First-principles data

SOGGA11 run on AsS3F (Pc), on the lattice of PS3F finished: calculated min. direct gap = 1.844 eV
r2SCAN run on Ag4Pb (R-3m, No. 166) finished: density of states within about 0.2 eV of the Fermi energy = 0.273 states/eV per atom
PBEsol run on Pb4Cd2Se3Te3 (Cm, No. 8), under an applied pressure of 3 GPa finished: volume per atom = 27.3 A^3/atom
HSE06 run on Sm2ZnSi (P4/mmm, No. 123) finished: spin polarization near the Fermi level = 50.04 %, largest atomic spin magnetic moment = 5.859 μ_B
optB88-vdW run on Ga4Al3N4As3 (Imm2, No. 44) finished: density of states within about 0.4 eV of the Fermi energy = 0.090 states/eV per atom
HSE06 run on CeMg2Si2-type BaPd2As2, under an applied pressure of 3 GPa finished: density of states within about 0.2 eV of the Fermi energy = 0.204 states/eV per atom
SevenNet-l3i5 (machine-learned potential) run on Ni2SnBi (P3m1, No. 156) finished: Hill shear modulus = 32.32 GPa, isotropic Young's modulus in the Voigt–Reuss–Hill (VRH) scheme = 87.50 GPa, elastic stiffness coefficient c11 = 138.2 GPa, elastic stiffness coefficient c12 = 96.70 GPa, elastic stiffness coefficient c13 = 74.44 GPa, elastic stiffness coefficient c33 = 133.4 GPa
r2SCAN run on Pt4NiAl2Co3 (Amm2, No. 38) finished: net spin moment = 0.64 μB per atom
PBEsol run on 1T-PtSe2 (P-3m1) finished: heat of formation = -0.41 eV/atom
r2SCAN run on LiTiRhPb (F-43m, No. 216) finished: calculated min. direct gap = 1.544 eV
HISS run on Au8Ag (I4/mmm, No. 139), +0.5% [110] uniaxial strain (remark: doubtful) finished: density of states within about 0.2 eV of the Fermi energy = 0.225 states/eV per atom
rev-vdW-DF2 run on NbMoSeTe3 (P-6m2, No. 187) finished: heat of formation = -0.45 eV/atom
PBEsol run on Ti3TaCd2C2 (P3m1, No. 156), at the lattice parameters of Ti3TaIn2C2 finished: bulk elastic modulus = 132 GPa
LDA run on Nb2V2Pt (P2/m) (remark: doubtful: it includes the strain energy of another functional's geometry) finished: heat of formation = -0.17 eV/atom
WC run on Pb2SnZnTe4 (P4/mmm, No. 123) (remark: doubtful: it includes the strain energy of another functional's geometry) finished: heat of formation = -0.21 eV/atom
r2SCAN run on SrTiP2O8 (C2/c, No. 15) finished: volume per atom = 13.0 A^3/atom [measured: volume = 12.90 Å³/atom (293 K, diffraction)]
HSE03 run on Ir7Co (Fm-3m) finished: bulk elastic modulus = 349 GPa
r2SCAN run on Ir4AgCu (Amm2), +1.2% uniaxial strain along [010] finished: calculated energy gap = 0.00 eV
PBEsol run on TaNb5W4Mo2 (I4mm) finished: heat of formation = -0.09 eV/atom
r2SCAN run on Sc3ZrNi2 (P4/mmm, No. 123), at the lattice parameters of Sc3ZrPd2 finished: mean NN distance = 2.884 angstrom, mean bond length between the Ni site and its 13 nearest neighbours = 2.980 angstrom
PBEsol run on Sn2Cd2Se3Te (C2/m, No. 12) finished: bulk elastic modulus = 58 GPa
PET-OMat-S (machine-learned potential) run on Ba2PtNiO6 (Fm-3m, No. 225) finished: volume per atom = 13.7 A^3/atom
BEEF-vdW run on Ni5CuAl4 (P4/mmm, No. 123) (remark: doubtful) finished: density of states within about 0.2 eV of the Fermi energy = 0.492 states/eV per atom
PET-OMat-S (machine-learned potential) run on In2AlSe4 (I-4, No. 82) finished: configurational energy (I-42m ordering taken as zero) = 11.72 meV per atom